When CdMnTe2 (Cmmm) (-1% biaxial strain in the (100) plane) is calculated with CHGNet 0.3.0 (machine-learned potential), the mean atomic volume is 26.9 Å^3/atom.
When CuPt-type In0.5Ga0.5As (-1.5% biaxial strain in the (0001) plane) is calculated with r2SCAN+rVV10 (remark: doubtful: the gap is so narrow that the bands may be crossed or inverted), the calculated band-gap energy is 0.13 eV. Experimentally, unstrained In0.5Ga0.5As (alloy, F-43m) has a band gap of 0.75 eV.
When antifluorite potassium selenide (+3% biaxial strain in the (001) plane) is calculated with DFT-LDA, the mean atomic volume is 36.1 Å^3/atom. In the lab, unstrained K2Se (Fm-3m) shows a volume of 37.69 Å³/atom (diffraction).
When a nanosheet of PPbS3 (+4% biaxial strain in its plane) is calculated with GGA-PBEsol, the electron affinity (EA) is 4.83 eV.
When AlBN2 (P3m1) is calculated with GGA-PBEsol, the min. optical phonon freq. at Γ (imag. as negative) is 301.6 cm-1, the one-third of the trace of the high-frequency dielectric tensor is 4.941, the orientationally averaged refractive index in the long-wavelength limit is 2.223 and the birefringence Δn (n_e − n_o) is 0.007.
When PtSSe (P-1) is calculated with DFT-LDA, the calculated band-gap energy is 0.00 eV.
We ran GGA-PBEsol on MoRu (P-6m2) (at 2.5 GPa) (remark: without LO-TO splitting) and found that its highest optical phonon frequency at Γ is 171 cm-1.
We ran GLLB-SC on a nanosheet of ordered AlTe0.25Se0.5S0.25 and found that its calculated band-gap energy is 2.61 eV.
When Ga3Ge (P6_3/mmc) is calculated with MACE-MPA-0 (machine-learned potential), the mean atomic volume is 19.0 Å^3/atom.
We ran SevenNet-l3i5 (machine-learned potential) on Al2As3Ga (I-4m2) (+3% biaxial strain in the (110) plane) and found that its min. optical phonon freq. at Γ (imag. as negative) is 83.98 cm-1.
When tetragonal germanium dioxide (-1.6% uniaxial strain along [100]) is calculated with rigid-ion Morse (force field) (remark: without LO-TO splitting), the highest optical phonon frequency at Γ is 986 cm-1. Measurements on unstrained GeO2 (rutile, P42/mnm) find a highest zone-centre phonon of 870 cm⁻¹ (single crystal, nonpolarized backscattering Raman).
When TaWCo (P3m1) is calculated with EAM (force field), the single-crystal elastic constant C11 is 229.1 GPa, the single-crystal elastic constant C12 is 113.2 GPa, the single-crystal elastic constant C13 is 80.07 GPa, the single-crystal elastic constant C33 is 270.6 GPa and the single-crystal elastic constant C44 is 16.24 GPa.
When HfAgGe (I4/mmm) is calculated with PET-OMat-S (machine-learned potential), the single-crystal elastic constant C44 is 43.37 GPa.
When Al5GaN3P3 (P3m1) is calculated with MACE-MPA-0 (machine-learned potential), the mean atomic volume is 15.2 Å^3/atom.
When titanium dioxide (P3_121) (+1.6% uniaxial strain along [1-100]) is calculated with GGA-PBEsol, the mean atomic volume is 19.8 Å^3/atom. In the lab, unstrained TiO2 (P42/mnm) shows a volume of 10.39 Å³/atom (diffraction).
When anatase HfO2 (I41/amd) is calculated with GGA-PBEsol, the CBM effective mass is 0.59 m₀.
When FHg2P (R3m) (at 6 GPa) is calculated with GGA-PBEsol, the density is 10.81 g/cm^3, the mean nearest-neighbor separation is 2.470 angstrom, the distance from phosphorus to the closest atom in its first coordination shell is 2.441 angstrom, the maximum distance from P to its first-shell neighbors is 2.504 angstrom and the relative volume variation is -25.02 %.
We ran WC on BiLiO2 (R-3m) and found that its CBM effective mass is 0.34 m₀.
We ran GGA-PBE on Se4SnV (P3m1) (at 1.5 GPa) and found that its near-Fermi-level density of states (DOS, window half-width ≈ 0.2 eV) is 0.416 states/eV per atom, its DOS spin polarization near E_F is 68.80 % and its maximum spin magnetic moment on a single atom is 1.649 μ_B.
We ran GGA-PBEsol on YPaO4 (I41/amd) and found that its Θ_D (elastic) is 465.7 K.
We ran LAK on tantalum pentoxide (Cmmm) (remark: doubtful: it includes the strain energy of another functional's geometry) and found that its ΔH_f is -3.21 eV per atom. As measured, Ta2O5 (phase not stated) has a formation enthalpy of -2090 kJ/mol (298 K).
We ran WC on cubic perovskite BaMoO3 (at 10 GPa) and found that its calculated band-gap energy is 0.00 eV.
When CrCuF5 (Pnma) is calculated with PBE+U, the a-axis lattice constant is 6.244 angstrom, the unit-cell edge length b is 7.655 angstrom and the lattice parameter c is 8.008 angstrom.
We ran r2SCAN+SOC on Cu2Pb2Th (P4/nmm) and found that its near-Fermi-level density of states (DOS, window half-width ≈ 0.2 eV) is 0.291 states/eV per atom.
When As2GeOSi (P2_1) is calculated with r²SCAN, the CBM effective mass is 0.38 m₀.
We ran r²SCAN on half-Heusler CuMgSb and found that its near-Fermi-level density of states (DOS, window half-width ≈ 0.2 eV) is 0.098 states/eV per atom.
We ran PBE+D3(BJ)-ATM on AlN (F-43m) and found that its mean atomic volume is 10.5 Å^3/atom. Experimentally, AlN (P63mc) has a volume of 10.43 Å³/atom (diffraction).
When ordered W0.5Mo0.5O3 (Amm2) is calculated with r²SCAN, the CBM effective mass is 0.47 m₀.
We ran DFT-LDA on As2BePb (R3m) (remark: doubtful) and found that its K_0 is 63 GPa.
When gallium phosphide is calculated with r²SCAN, the calculated band-gap energy is 1.85 eV. Measurements on it find a band gap of 2.25 eV (zincblende, 300 K).
When Se5TaTe3W3 (Pm) is calculated with DFT-LDA, the ΔH_f is -0.37 eV per atom.
We ran GGA-PBEsol on GaN7Sc4Y2 (I4mm) and found that its mean atomic volume is 12.0 Å^3/atom.